Simulation summary

When Al₂TaHf in No. 65 is calculated with PET-OMAD-S (machine-learned potential), the bulk modulus is 131 GPa.

When LiSrSF in No. 129 is calculated with GGA-PBEsol, the bulk modulus is 54 GPa.

We ran rVV10 on VNO₅ in No. 129 and found that its bulk modulus is 87 GPa.

When Hg₄Mg₂SeS₅ in No. 8 is calculated with PET-OMAD-S (machine-learned potential), the bulk modulus is 56 GPa.

We ran GGA-PBEsol on Mg₃Pd₂Sc₃Si in No. 189 and found that its bulk modulus is 76 GPa.

When GaNbO4 in I-4 is calculated with PET-MAD-S 1.6 (machine-learned potential), the bulk modulus is 10 GPa.

We ran HSE on Sr2Au in I4/mmm and found that its bulk modulus is 22 GPa.

We ran PET-OMat-S (machine-learned potential) on Zr4Fe2Pd2Bi3Sb in C2 and found that its bulk modulus is 118 GPa.

We ran EAM (force field) on Al₂MoTi₃ in No. 164 and found that its bulk modulus is 104 GPa.

When CuBa₂LiSb₂ in No. 187 is calculated with GGA-PBEsol, the bulk modulus is 41 GPa.

We ran PET-OMAD-S (machine-learned potential) on Mg₂ScSb in No. 123 and found that its bulk modulus is 50 GPa.

We ran optB88-vdW on AuAlSeS in Pma2 and found that its bulk modulus is 25 GPa.

We ran GGA-PBEsol on V3CN2 in Amm2 and found that its bulk modulus is 297 GPa.

When TiMgO₃ in No. 12 is calculated with rigid-ion Morse (force field) (remark: doubtful: it relaxed to a cell whose proportions differ from the given one's by over 8%), the bulk modulus is 99 GPa. In the lab, TiMgO3 (R-3) shows a bulk modulus of 161 GPa (single crystal, high-pressure single-crystal X-ray diffraction).

We ran GGA-PBEsol on La2CrCoO6 in R-3 (remark: doubtful) and found that its bulk modulus is 200 GPa.

We ran r²SCAN on Ga₃Ag₂LiO₆ in No. 12 and found that its bulk modulus is 147 GPa.

We ran PET-OMat-S (machine-learned potential) on ZnNi2AuN in P4/mmm and found that its bulk modulus is 165 GPa.

We ran PET-OMat-S (machine-learned potential) on Co4NbV3 in I4/mmm and found that its bulk modulus is 209 GPa.

When CuAgBi2O4 in C2/m is calculated with LDA, the bulk modulus is 71 GPa.

When Al₂Ga₂P₃N in No. 156 is calculated with SevenNet-0 (machine-learned potential), the bulk modulus is 88 GPa.

When ordered Cd₀.₂₅Mg₀.₇₅Te in No. 25 is calculated with PET-OMat-S (machine-learned potential), the bulk modulus is 34 GPa.

We ran r²SCAN on AlZr₂B₆ in No. 166 and found that its bulk modulus is 225 GPa.

We ran MACE-MPA-0 (machine-learned potential) on Al₆Mn₃V₂Nb in No. 44 and found that its bulk modulus is 144 GPa.

We ran GGA-PBEsol on CuPtMoTi in No. 47 and found that its bulk modulus is 220 GPa.